When unstrained Na2TeO3 (P21/c) is measured, the volume is 14.67 Å³/atom (diffraction). We ran PET-OMAD-S (machine-learned potential) on Na<sub>2</sub>TeO<sub>3</sub> in No. 28 (-0.75% [100] uniaxial strain) and found that its volume is 15.6 Å³/atom. Measurements on CuCrO2 (R-3m) find a volume of 10.91 Å³/atom (diffraction). When CuCrO<sub>2</sub> in No. 12 is calculated with DFT-PBE, the volume is 11.0 Å³/atom. When MgZn3S4 in Pm-3m is calculated with DFT (LDA), the volume is 16.0 Å³/atom. We ran PET-OMat-S (machine-learned potential) on EuMnSb2 in I4/mmm (remark: not the ground state) and found that its volume is 26.5 Å³/atom.